Computed values

formula & symmetry & system & functional & remark & volume [Å^3/atom] & lab value \\
\hline
TiTa2N & P4/nmm & - & DFT-HSE06 & - & 14 & - \\
LuRhPtAu & Pmmm & - & DFT-HSE06 & - & 17 & - \\
TiZr$_{2}$NbN$_{2}$ & Amm2 & - & DFT-r2SCAN & - & 15 & - \\
MnRb$_{2}$GeS$_{4}$ & I$\bar{4}$2m & - & Hartree-Fock & - & 30 & - \\
tetragonal Cs₂ZnCl₄ & I4/mmm & - & PBE0 & - & 32 & - \\
Au$_{3}$Pt & P4/mmm & - & BEEF-vdW & - & 18 & - \\
Al$_{2}$AgLiSe$_{3}$Te & P1 & - & DFT-PBEsol & - & 25 & - \\
Sn$_{8}$RhRu$_{3}$ & P422 & +2% (100) biaxial strain & DFT-r2SCAN & - & 20 & - \\
Zn$_{4}$Au$_{2}$GeSi & P$\bar{6}$m2 & - & r2SCAN+D3(BJ) & - & 17 & - \\
CsScW2O8 & P-3m1 & - & DFT-PBEsol & - & 20 & - \\
CuNaS & P4/nmm & - & PET-OMAD-S (machine-learned potential) & - & 16 & - \\
LaGaOTe2 & Pca21 & - & DFT-r2SCAN & - & 26 & - \\
ZnHgCa$_{2}$Te$_{4}$ & R3m & - & DFT-PBEsol & - & 36 & - \\
Mg$_{2}$GeO$_{4}$ & I$\bar{4}$2m & - & DFT-PBEsol & - & 13 & Mg2GeO4 (Fd-3m): volume = 10.01 Å³/atom (diffraction) \\
ZrHf$_{2}$Sc$_{9}$ & Immm & uniaxial strain ∥ [010]: -0.75% & SevenNet-0 (machine-learned potential) & - & 24 & - \\
MgZn2O3 & Immm & - & DFT-r2SCAN & - & 10 & - \\
Hf3Pd2Zn & P4mm & - & MACE-MPA-0 (machine-learned potential) & - & 18 & - \\
InSrO$_{3}$ & Pm$\bar{3}$m & - & DFT (LDA) & - & 14 & - \\
CuAgBr$_{6}$ & P312 & - & DFT-PBEsol & - & 24 & - \\
TiTaC2 & R3m & - & DFT-PBEsol & - & 11 & - \\
CaMnTe2O8 & C2/m & - & r2SCAN+rVV10 & - & 14 & - \\
Ga$_{2}$SeTe$_{2}$ & R$\bar{3}$m & - & r2SCAN+rVV10 & doubtful: it relaxed to a cell whose proportions differ from the given one's by over 8% & 26 & - \\
chalcopyrite CuGaSe2 & I-42d & +0.75% biaxial strain in the (110) plane & DFT-PBEsol & - & 22 & unstrained CuGaSe2 (I-42d): volume = 21.76 Å³/atom (293 K, diffraction) \\
Cr$_{4}$MnCdSe$_{8}$ & F$\bar{4}$3m & - & MACE-MPA-0 (machine-learned potential) & - & 22 & - \\